First-principles data

Task: estimate the PET-OMAD-S (machine-learned potential) result for δ-HfN.
Answer: G_VRH 160.8 GPa, Young's modulus E in the Hill approximation 401.1 GPa, C11 584.8 GPa, C12 104.2 GPa, C44 122.2 GPa and polycrystalline Poisson's ratio ν (Hill average) 0.247
Experiment gives HfN (Fm-3m) a shear modulus of 174 GPa (rock salt), a Young's modulus of 420 GPa (ceramic, 298 K, stoichiometric, porosity unknown), a C11 of 679 GPa (rock salt), a C12 of 119 GPa (rock salt), a C44 of 150 GPa (295 K, neutron scattering) and a Poisson's ratio of 0.25 (cubic).

Task: estimate the HSE06 result for a sheet of MnI2 (on the lattice of MgI2).
Answer: ionization potential 6.4 eV

Task: estimate the HSE06@PBE result for a free-standing 2D crystal of Ga2SeS (remark: doubtful).
Answer: electron affinity χ 3.9 eV

Q: What does PBEsol give for a free-standing 2D crystal of WS2 (tungsten sulfide) (biaxial in-plane strain ε = +1%)?
A: The ionization potential is 5.8 eV.

Task: estimate the PBEsol result for intermetallic PtFeCo3Ni3 (P4mm) (remark: doubtful).
Answer: net magnetic moment μ 1.3 μ_B/atom

Q: What does PBEsol give for Zn2SSe (P3m1) (ε_biax = -2.4% in the (0001) plane)?
A: The perpendicular strain ε⊥ along the (0001) normal is 1.578 %.

Q: What does GFN1-xTB (tight binding) give for Pb8Se7Te (C2/m) (ε_biax = +1% in the (100) plane)?
A: The cell volume per atom is 27 Å³/atom.

Q: What does PBE give for CuBiF4 (copper bismuth fluoride) (R-3m) (remark: doubtful)?
A: The mh* (harmonic average over directions) is 7.129 mₑ.

Q: What does r²SCAN+rVV10 give for YAlInN3 (yttrium aluminum indium nitride) (P3m1)?
A: The cell volume per atom is 12 Å³/atom.

Q: What does PBEsol give for Ge3Si3N8 (R3) (ε_biax = -2.4% in the (10-10) plane) (remark: doubtful)?
A: The mh* (harmonic average over directions) is 1.360 mₑ and the strain energy per atom is 17.19 meV atom⁻¹.

Q: What does r²SCAN give for Co3NiSi8 (R-3m) (+1% uniaxial strain along [11-20])?
A: The N(E) within ~0.4 eV of EF is 0.257 states/eV per atom.

Q: What does PBEsol give for In2PAs (P-4m2) (+1.5% uniaxial strain parallel to [001])?
A: The cell volume per atom is 27 Å³/atom.

Task: estimate the PBEsol result for β-Mg3As2 (P-3m1).
Answer: cell volume per atom 21 Å³/atom
In experiments on Mg3As2 (Pn-3m), the volume is 22.70 Å³/atom (diffraction).

Task: estimate the PBEsol+D3 result for GaAlAs2 (gallium aluminum arsenide) (Pmn2_1) (keeping the GaAlP2 lattice).
Answer: calculated bandgap 1.1 eV

Task: estimate the PBE result for K4SiCO6 (C2) (P = 8 GPa).
Answer: cell volume per atom 15 Å³/atom

Q: What does PBE give for KYHf2O6 (potassium yttrium hafnium oxide) (Amm2)?
A: The E_form is -3.2 eV per atom.